B82 Ni2In
functional: DFT (LDA)
density of states within about 0.2 eV of the Fermi level: 0.657 states/eV per atom

Co2PdPt (P21/m)
functional: MACE-MPA-0 (machine-learned potential)
volume: 13.5 Å³/atom

Zr3Fe3C (Fd-3m)
functional: DFT (PBE)
lattice constant a: 11.91 Å
experimental value: a = 11.9 Å (eta (filled Ti2Ni type))

bismuth(III) sulfide, ultrathin sheet
functional: PET-OMat-S (machine-learned potential)
remark: without LO-TO splitting
top optical phonon: 289 cm-1

orthorhombic magnesium silicon nitride (Pna21), +2% [100] uniaxial strain
functional: SevenNet-l3i5 (machine-learned potential)
volume: 11.0 Å³/atom

SnSiO4 (Cmmm), +0.75% equibiaxial strain in (001)
functional: DFT (PBE)
lowest optical phonon at the zone centre (negative if imaginary): 146.0 cm⁻¹
mean electronic relative permittivity: 4.190

Hf5MoC4 (P-3m1), P = 6 GPa
functional: PET-OMat-S (machine-learned potential)
volume: 14.3 Å³/atom

Zr3S5Se, sheet
functional: DFT (r2SCAN)
electron affinity: 5.19 eV

CsO3Cl (Pmn21), +3% biaxial strain in the (100) plane
functional: DFT (PBE)
remark: doubtful
hole mass (harmonic mean over directions): 7.369 m_e

CoCu (R-3m), +0.75% [11-20] uniaxial strain
functional: MEAM (force field)
energy relative to the unstrained cell: 0.396 meV/atom
uniaxial stress, positive in tension: 1.441 GPa

PdNi3GeSi3 (Pm), P = 4 GPa
functional: DFT (PBE)
density of states within about 0.2 eV of the Fermi level: 0.324 states/eV per atom

Sc5InN6 (P2/m)
functional: PBEsol0
computed smallest direct gap: 2.210 eV

copper, +1% [111] uniaxial strain
functional: PBE+rVV10L
density of states at the Fermi level: 0.305 states/eV per atom
mean Fermi velocity: 10.90 10⁵ m/s
energy relative to the unstrained cell: 0.683 meV/atom
uniaxial stress, positive in tension: 1.807 GPa

Hf3TiN4 (Pmm2), -1.5% [001] uniaxial strain
functional: PET-OMat-S (machine-learned potential)
volume: 11.1 Å³/atom

zinc silicon nitride (P-6m2), P = 12 GPa
functional: PBE+D3(BJ)
volume: 10.5 Å³/atom

Ta3W2C5 (R-3m), +3% biaxial strain in the (0001) plane
functional: PET-MAD-S 1.6 (machine-learned potential)
energy relative to the unstrained cell: 25.52 meV/atom
mean in-plane stress, positive in tension: 12.93 GPa

SiGe7 (Amm2), +2% strain along [010], no Poisson relaxation
functional: DFT (PBE)
remark: without LO-TO splitting
top optical phonon: 362 cm-1

scandium niobate (P-4m2), P = 16 GPa
functional: GW (G0W0 from LDA)
computed smallest direct gap: 3.479 eV
experimental value: ScNbO4 (monoclinic wolframite-type, P2/c) at ambient pressure: band gap = 4.8 eV (powder, UV-vis diffuse reflectance)

SnSi3O8 (Pmm2), -1% [001] uniaxial strain
functional: DFT (PBE)
volume: 9.1 Å³/atom

ZrCrN2 (P4/mmm)
functional: MACE-MPA-0 (machine-learned potential)
volume: 10.7 Å³/atom

TaRhCu2 (P4/mmm)
functional: SevenNet-0 (machine-learned potential)
energy of formation: -0.08 eV/atom

Mg2GeSiN4 (Pc), at 5 GPa
functional: SevenNet-0 (machine-learned potential)
volume: 11.1 Å³/atom

TaMoS4, ultrathin sheet, strained +0.8% along both in-plane axes
functional: optB86b-vdW
density of states within about 0.2 eV of the Fermi level: 0.435 states/eV per atom

Ni3Sn4 (C2/m)
functional: DFT (r2SCAN)
volume: 17.7 Å³/atom
experimental value: volume = 17.86 Å³/atom (diffraction)